First-principles data

Task: estimate the r2SCAN+rVV10 result for orthorhombic K₂BaSnSb₂ in Pmc2₁, orthorhombic.
Answer: formation energy from the elements -0.7 eV atom⁻¹

Q: What does r2SCAN+rVV10 give for triclinic C₈H₁₀ClNO₃ in P-1, triclinic?
A: The formation energy from the elements is -0.4 eV atom⁻¹.

Q: What does r²SCAN give for orthorhombic GdPd₂Ga in Pnma, orthorhombic?
A: The formation energy from the elements is -0.9 eV atom⁻¹.

Q: What does r2SCAN+rVV10 give for orthorhombic C₃H₇NS in P2₁2₁2₁, orthorhombic?
A: The formation energy from the elements is -0.1 eV atom⁻¹.

Task: estimate the r²SCAN result for tetragonal Na₂GaBS₄ in I-4, tetragonal.
Answer: formation energy from the elements -1.0 eV atom⁻¹

Task: estimate the r2SCAN+U result for triclinic SrNpO₂(SeO₃)₂ in P-1, triclinic.
Answer: formation energy from the elements -2.1 eV atom⁻¹

Q: What does r²SCAN give for hexagonal Ta₂SiC in P6₃/mmc, hexagonal?
A: The formation energy from the elements is -0.6 eV atom⁻¹.

Q: What does r²SCAN give for triclinic Mg₂Pd₆BAs in P-1, triclinic?
A: The formation energy from the elements is -0.5 eV atom⁻¹.

Q: What does r²SCAN give for Ho3AuO6 in P-1?
A: The formation energy from the elements is -3.1 eV atom⁻¹.

Q: What does r²SCAN give for TiNbGa6 in P4/mmm?
A: The formation energy from the elements is -0.4 eV atom⁻¹.

Q: What does r²SCAN give for Ti2Mn5FeB2 in P4/mbm?
A: The formation energy from the elements is -0.3 eV atom⁻¹.

Q: What does r²SCAN give for monoclinic Na₅US₅ in C2/m, monoclinic?
A: The formation energy from the elements is -1.5 eV atom⁻¹.

Q: What does r²SCAN give for orthorhombic Ti₃PtN in Cmcm, orthorhombic?
A: The formation energy from the elements is -1.3 eV atom⁻¹.

Task: estimate the r²SCAN result for cubic MgPt in Pm-3m, cubic.
Answer: formation energy from the elements -0.9 eV atom⁻¹
Experimentally, MgPt (P213) has a formation enthalpy of -157 kJ/mol (give or take 0.022, at 298 K, by solution calorimetry).

Q: What does r²SCAN give for orthorhombic Sr₂Pd₄Si₃ in Cmce, orthorhombic?
A: The formation energy from the elements is -0.7 eV atom⁻¹.

Task: estimate the r²SCAN result for tetragonal YFe₄Zn₈ in I4/mmm, tetragonal.
Answer: formation energy from the elements -0.1 eV atom⁻¹